Simulation summary

monoclinic GaCl3 (gallium trichloride) (C2/m) by AM05 (remark: it relaxed far from the starting structure) => volume per atom 68.9 Å3/atom [experimental value: volume 29.31 Å³/atom (diffraction)]
orthorhombic Ca2CuO3 (dicalcium cuprate) (Immm) by BEEF-vdW => E_f -2.22 eV atom⁻¹
chalcopyrite cadmium silicon arsenide by BLYP => volume per atom 26.2 Å3/atom
1:2 ordered perovskite barium magnesium tantalate by SCAN => calculated band-gap energy 3.88 eV
orthorhombic Mn2BiO5 (Pbam) by B3LYP => calculated band-gap energy 3.24 eV [experimental value: band gap 1.2 eV (approximate value)]
cubic tantalum carbide by HSE06+D3 => volume per atom 10.7 Å3/atom [experimental value: volume 11.04 Å³/atom (diffraction)]
monoclinic AuTeI (P21/c) by vdW-DF2 => volume per atom 38.1 Å3/atom [experimental value: volume 32.36 Å³/atom (diffraction)]
cubic VRu2Si (Fm-3m) by RPBE => E_f -0.55 eV atom⁻¹
orthorhombic In2Te3 (indium(III) telluride) (Imm2), after r2SCAN+rVV10 structural relaxation by r2SCAN with spin-orbit coupling => calculated band-gap energy 0.55 eV [experimental value: In2Te3 (α, F-43m): band gap 1.2 eV (0 K)]
ZnMn2O4 (I41/amd) by r2SCAN (remark: with HSE06's ε∞) => maximum Gamma-point phonon wavenumber with the LO-TO correction 736 cm⁻¹
trirutile zinc tantalate by PBE+D3 => calculated band-gap energy 2.91 eV [experimental value: ZnTa2O6 (Pbcn): band gap 4.36 eV]
rhombohedral B6P (boron subphosphide) (R-3m) by HSEsol => E_f -0.33 eV atom⁻¹ [experimental value: formation enthalpy -129.7 kJ/mol, or -0.19204 eV/atom (298 K, from white phosphorus; uncertainty up to 25 kcal/mol; assumed Debye temperature used, vapour equilibrium)]